DFT results

| Formula | Symmetry | System | observed | Theory | Remark | Result |
|---|---|---|---|---|---|---|
| Cu<sub>2</sub>HgSiSe<sub>2</sub>Te<sub>2</sub> | Aem2, No. 39 | - | - | r2SCANh | - | median energy of the optical transitions 4.237 eV |
| La<sub>3</sub>Al<sub>2</sub>O<sub>7</sub> | I4/mmm, No. 139 | Sn on the Al site, 1-in-8 replacement | - | optB88-vdW | doubtful: it includes the strain energy of another functional's geometry | substitution energy 7.94 eV |
| NbVB | I4/mmm | - | - | PET-OMat-S (machine-learned potential) | - | elastic constant C44 152.0 GPa; Poisson's ratio (Hill average) 0.272; longitudinal speed of sound in a polycrystal 7.486 km/s; transverse speed of sound in a polycrystal 4.191 km/s; elastic Debye temperature 603.5 K |
| BeCdGeO4 | I-4 | - | - | GW (G0W0 from r2SCAN) | - | calculated widest gap near the Fermi level 4.536 eV; calculated gap between filled and empty levels 4.536 eV |
| MgCu2In | - | (110) film, about 11 Å thick | - | DFT-HSE06 | - | density of states within about 0.2 eV of the Fermi level 0.254 states/eV per atom |
| Li<sub>2</sub>CuSn<sub>2</sub> | - | (001) slab, ca. 10 Å thick, outermost lithium exchanged for zinc | - | DFT-HSE06 | doubtful | density of states within about 0.2 eV of the Fermi level 0.424 states/eV per atom |
| L12 CrPt<sub>3</sub> | Pm-3m, No. 221 | - | volume 14.52 Å³/atom (diffraction) | SevenNet-l3i5 (machine-learned potential) | - | volume 15.1 Å³/atom |
| Sr<sub>2</sub>Ag<sub>6</sub>In | P-3m1, No. 164 | (11-20) face, 12.3 Å slab | - | DFT-PBEsol | - | density of states within about 0.2 eV of the Fermi level 0.472 states/eV per atom |